Calculated properties

Q: What does PBE+U give for Ba₂TiTaO₆ (space group P4/mmm, No. 123)?
A: The volume is 13.8 Å³/atom.

Task: estimate the PBE result for CdMnS₂ (space group Cm, No. 8).
Answer: conduction-band effective mass 0.09 m0

Q: What does PBEsol give for Co₂OS (space group R-3m, No. 166) (↑↓↑↓ spin stacking of (0001) planes)?
A: The magnetic moment per atom is 0.00 μB per atom.

Task: estimate the PBEsol result for CoAgCu₃ (space group I4mm, No. 107) (+1.6% (001) biaxial strain, out-of-plane dimension fixed).
Answer: calculated VBM–CBM gap 0.00 eV

Task: estimate the EAM (force field) result for Ti2MoNi (space group P4/mmm) (remark: without LO-TO splitting).
Answer: top zone-centre optical mode 256 cm-1

Q: What does r2SCAN+D3(BJ) give for HfZrTa₂Se₈ (space group P2/m, No. 10) (biaxially strained by +4.5% in the (001) plane)?
A: The volume is 25.1 Å³/atom.

Q: What does PET-MAD-S 1.6 (machine-learned potential) give for Mg₅S₄Te (space group R3m, No. 160)?
A: The wavenumber of the lowest-lying optical phonon at the Brillouin zone centre (negative if imaginary) is 39.57 cm-1.

Task: estimate the PBE result for AlMo (space group P4/mmm, No. 123).
Answer: volume 15.4 Å³/atom

Q: What does SevenNet-0 (machine-learned potential) give for CSnO4 (space group C2)?
A: The volume is 11.3 Å³/atom.

Task: estimate the PBE+D3(BJ) result for GaAl₃N₄ (space group P3m1, No. 156).
Answer: calculated VBM–CBM gap 3.51 eV
In the lab, GaAl3N4 (alloy, P63mc) shows a band gap of 5.2 eV (film, doped, 295 K, photoluminescence).

Q: What does HSE06 give for Bi₂TiMoO₈ (space group C2, No. 5)?
A: The calculated smallest valence-to-conduction band gap at the same k-point is 2.885 eV.

Task: estimate the PBE result for TiO (space group Fm-3m).
Answer: formation energy from the elements -2.36 eV atom⁻¹
Experimentally, it has a formation enthalpy of -519.7 kJ/mol (cubic, 298 K).

Q: What does rVV10 give for Ag₃AlGa₂S₃Se₃ (space group Cm, No. 8)?
A: The volume is 23.5 Å³/atom.

Task: estimate the r2SCAN result for In₃Na₅O₄ (space group Pmm2, No. 25) (+1% [010] uniaxial strain, lateral dimensions fixed).
Answer: calculated VBM–CBM gap 0.00 eV

Task: estimate the r2SCAN result for Pb2ZrNbO6 (space group P4mm).
Answer: N(E) within ~0.2 eV of E_F 0.255 states/eV per atom

Q: What does r2SCAN give for PdCuAuSn (space group Pmm2, No. 25) (biaxially strained by -3.6% in the (100) plane)?
A: The a is 4.714 angstrom, the length of lattice vector b is 5.774 angstrom, the cell parameter along the c axis is 4.678 angstrom, the calculated density is 12.67 g/cm^3, the average nearest-neighbor distance is 2.693 angstrom and the shortest center-to-vertex distance in the Pd coordination polyhedron is 2.690 angstrom.

Q: What does PET-OMat-S (machine-learned potential) give for CoPtPdNi (space group Pmmm, No. 47)?
A: The modulus of rigidity (Hill average) is 85.65 GPa, the Young's modulus E in the Hill approximation is 221.0 GPa, the isotropic Poisson ratio (VRH) is 0.290, the polycrystalline P-wave velocity is 4.706 km s⁻¹, the polycrystalline transverse sound velocity is 2.559 km s⁻¹ and the Θ_D (elastic) is 358.7 K.

Q: What does PET-MAD-S 1.6+D3(BJ) (machine-learned potential) give for Sb₂SSeTe (space group R3m, No. 160) (remark: without LO-TO splitting)?
A: The top zone-centre optical mode is 245 cm-1.

Task: estimate the EAM (force field) result for WFe (space group Cmmm, No. 65) (biaxially strained by -2.4% in the (001) plane).
Answer: E_strained − E_unstrained 27.12 meV/atom and mean in-plane normal stress in the tension-positive convention -13.48 GPa

Task: estimate the PBE result for matlockite-type BaFCl.
Answer: calculated VBM–CBM gap 5.44 eV

Q: What does PBE give for WMoO6 (space group Amm2) (at 1.5 GPa)?
A: The static dielectric constant κ is 174.4.

Q: What does LDA give for zinc-blende SiGe?
A: The volume is 20.6 Å³/atom.

Task: estimate the PBEsol result for Ba2CaWS6 (space group I4/m) (remark: doubtful: the gap is so narrow that the bands may be inverted).
Answer: conduction-band effective mass 0.38 m0

Task: estimate the r2SCAN result for K₂TlScBr₆ (space group Fm-3m, No. 225) (under 8 GPa).
Answer: calculated smallest valence-to-conduction band gap at the same k-point 1.998 eV